## PbCd2STe2 (Imm2), (001)-plane biaxial strain: +1.5%, cell clamped out of plane
DFT (r2SCAN) results
theoretical smallest direct gap: 1.551 eV

## SrCaTe4 (P4/nbm), +0.8% uniaxial strain along [110]
HSEsol results
theoretical smallest direct gap: 1.689 eV

## ZrP2O6H2 (P-3m1), (0001)-plane biaxial strain: +1.6%, cell clamped out of plane
HLE17 results
theoretical smallest direct gap: 4.494 eV

## CaPdO3 (P63/mmc)
DFT (r2SCAN) results
theoretical smallest direct gap: 1.962 eV

## epsilon-iron monosilicide (P213), uniaxial strain ε = +1.5% along [110]
DFT (r2SCAN) results
theoretical smallest direct gap: 0.313 eV
lab value: unstrained FeSi (cubic FeSi (B20), P213): smallest direct gap = 0.07 eV (single crystal, 7 K, spectroscopic ellipsometry)

## Zr2SOH2Br2 (Pm), applied [100]–[010] shear of +1.2%
r2SCAN+D3(BJ) results
theoretical smallest direct gap: 2.906 eV

## Si3Ge5 (P-43m)
B3LYP results
theoretical smallest direct gap: 1.674 eV

## GaAl6BN8 (P3m1), keeping the InAl6BN8 lattice
hybrid DFT (HSE06) results
theoretical smallest direct gap: 4.564 eV
hole mass (harmonic mean over directions): 0.714 m_e

## Au2HgSiSeTe3 (P1)
hybrid DFT (HSE06) results
theoretical smallest direct gap: 0.624 eV

## Ba2TiSnO6 (P4/mmm), keeping the Ba2ZrSnO6 lattice
PBE0 results
theoretical smallest direct gap: 3.749 eV

## coesite (silica) (C2/c)
hybrid DFT (HSE06) results
theoretical smallest direct gap: 7.840 eV
hole mass (harmonic mean over directions): 3.859 m_e
lab value: SiO2 (P42/mnm): optical gap = 8.75 eV (single crystal, 290 K, optical absorption threshold)

## Y2PtZnO6 (R-3)
DFT-PBEsol results
theoretical smallest direct gap: 1.972 eV